r²SCAN predicts that AuPd2Sr4 in R3m, no. 160 (R3m-type order, 50% pairs of dissimilar atoms) has a density of 5.949 g/cm³ and a mean distance to the nearest neighbour of 3.207 Å.
WC predicts that Ga2Pu in P6/mmm, no. 191 has a magnetic moment of 1.8 μB/atom.
GGA-PBEsol predicts that Al4CoIr5 in P4/mmm, no. 123 ((001) in-plane biaxial strain of +0.5%) has a magnetic moment of 0.3 μB/atom.
HSE06+BSE predicts that AgC2Rb in P4_2/mmc, no. 131 has a median energy of the optical transitions of 5.088 eV.
v2-sregTM predicts that Co4PtPd2Ni3 in P4mm (at 10 GPa) has a magnetic moment of 1.0 μB/atom.
GGA-PBEsol predicts that TiNbGe2Si2 in F222 has a lowest optical phonon at the zone centre (negative if imaginary) of 120.0 cm⁻¹.
DFT-LDA gives SSe5Ti2V in P3m1, no. 156 (cell parameters taken from Hf2VSSe5) a density of states within about 0.2 eV of the Fermi level of 0.478 states/eV per atom, a spin polarisation near the Fermi level of 57.41 % and a largest spin moment on one atom of 1.262 μB.
HSE06+BSE predicts that La2MoO6 in I-42m, no. 121 (P = 3 GPa) has a reflectance at 589 nm of 13.03 % and a refractive index at 589 nm of 2.130.
rVV10 gives AlPd4U in F-43m, no. 216 (remark: doubtful: a missing or small moment may come from starting with too little spin, or none) a density of states within about 0.2 eV of the Fermi level of 2.757 states/eV per atom.
GGA-PBEsol gives CoFeGeV in P4mm, no. 99 a magnetic moment of 0.2 μB/atom. In the lab, CoFeGeV (alloy, Im-3m) shows a saturation moment per atom of 0.4481 μB (100 K, magnetization isotherm to 3 T).
HSE gives magnesium hexafluorogermanate in P-31c, no. 163 a calculated band gap of 8.5 eV.
GGA-PBEsol predicts that LuPt2Ni in P4/mmm has a bulk modulus of 191 GPa.
r²SCAN predicts that HfLi2SSe2 in C2/m, no. 12 has a calculated smallest direct gap of 1.165 eV.
DFT-LDA predicts that AsIn7P2Sb4 in R3m, no. 160 (remark: doubtful: it includes the strain energy of another functional's geometry) has a formation energy of -0.1 eV/atom.
r²SCAN gives CoRu5Sn6 in C2/m (-1.2% biaxial strain in the (001) plane) (remark: doubtful) a magnetic moment of 0.4 μB/atom.
PET-MAD-S 1.6 (machine-learned potential) gives As5BGa3In in R3m, no. 160 an elastic constant C44 of 37.27 GPa, a Poisson's ratio (Hill average) of 0.251, a Vickers hardness (empirical estimate) of 6.245 GPa, a longitudinal speed of sound in a polycrystal of 4.816 km/s, a transverse speed of sound in a polycrystal of 2.777 km/s and an elastic Debye temperature of 327.8 K.
HSE predicts that zinc telluride in P4_2/mnm, no. 136 (+4.5% shear deformation between [110] and [001]) has a calculated smallest direct gap of 2.179 eV, a median energy of the optical transitions of 5.356 eV, an energy relative to the unstrained cell of 3.605 meV/atom and a shear stress of 0.841 GPa. When unstrained ZnTe (F-43m) is measured, the band gap is 2.26 eV.
PET-OMat-S (machine-learned potential) gives Cu2Rb2S4Ti in P4_2/mcm, no. 132 (biaxially strained by +1% in the (001) plane, cell otherwise fixed) an energy relative to the unstrained cell of 1.299 meV/atom and a mean in-plane stress, positive in tension of 0.862 GPa.
HSE06+D3 predicts that CH6BF4N3 in R3m, no. 160 (P = 2 GPa) has a change in volume of -9.172 %.
r²SCAN predicts that C11b AlCr2 has a density of states within about 0.2 eV of the Fermi level of 0.781 states/eV per atom and a mean Fermi velocity of 3.022 10⁵ m/s.
PET-OMat-S (machine-learned potential) gives Pd8Pt4TaZr3 in I4/mmm, no. 139 (remark: without LO-TO splitting) a highest zone-center phonon of 195 cm-1.
DFT-LDA predicts that a two-dimensional (2D) nanosheet of Bi2Ge2S5 (cell parameters taken from Ge2Bi2Se5) has an electron effective mass of 0.15 m_e.
MS2 predicts that Ge3O8Ru in Immm, no. 71 has a calculated band gap of 0.6 eV.
r2SCAN+D3(BJ) predicts that C3H7PO2 in P-1, no. 2 (P = 3 GPa) has a volume of 8 Å³/atom.
r²SCAN gives In2Si7 in P-31m, no. 162 a volume of 18 Å³/atom.
GGA-PBEsol gives CoMn3 in P4/nmm, no. 129 (remark: doubtful) a lattice constant a of 2.436 Å, a lattice constant c of 13.85 Å, a density of 9.047 g/cm³ and a mean distance to the nearest neighbour of 2.417 Å.
AM05 gives CuGa2PS2 in I-4m2, no. 119 (uniaxially strained by +3% along [001]) an electron effective mass of 0.13 m_e.
G0W0+BSE gives delafossite ScCuO2 in R-3m a refractive index at 589 nm with excitons of 2.603.
r²SCAN predicts that O2Sc3Sn in P6_3/mmc, no. 194 (+1.5% shear deformation between [0001] and [1-100]) has a density of states within about 0.4 eV of the Fermi level of 0.460 states/eV per atom, an energy relative to the unstrained cell of 0.870 meV/atom and a shear stress of 1.272 GPa.
HSE gives BaCl3Rb in R-3, no. 148 (cell parameters taken from RbPbCl3) a calculated smallest direct gap of 6.746 eV and a hole mass (harmonic mean over directions) of 4.059 m_e.
MS-B86bl gives GaS3Sb3Te3 in Pm, no. 6 (uniaxially strained by -1.5% along [010]) (remark: doubtful) an extinction coefficient at 589 nm of 3.061.
r²SCAN predicts that Al2Mo2TaW3 in C2, no. 5 (biaxially strained by -1.5% in the (001) plane, cell otherwise fixed) has a density of states within about 0.2 eV of the Fermi level of 0.280 states/eV per atom, an energy relative to the unstrained cell of 14.46 meV/atom and a mean in-plane stress, positive in tension of -9.930 GPa.